1. FeCo3Pd2 (P2/m), at the lattice parameters of FeCo3Ni2: PET-OMat-S (machine-learned potential) lowest optical phonon at the zone centre (negative if imaginary) 115.9 cm⁻¹
2. hexagonal CdTe, +0.5% strain applied along the [0001] axis: optB88-vdW (remark: without LO-TO splitting) highest zone-center phonon 138 cm⁻¹; vs experiment: unstrained CdTe (F-43m): highest zone-centre phonon = 141 cm⁻¹ (Raman scattering)
3. ordered BaSe0.25Te0.75 (Pmmm): DFT-r2SCAN lowest optical phonon at the zone centre (negative if imaginary) 44.15 cm⁻¹, mean electronic relative permittivity 5.193, long-wavelength refractive index (mean over directions) 2.279
4. Cs2SeF2Cl4 (I4/mmm): PET-MAD-S 1.6 (machine-learned potential) volume 28.7 Å³ per atom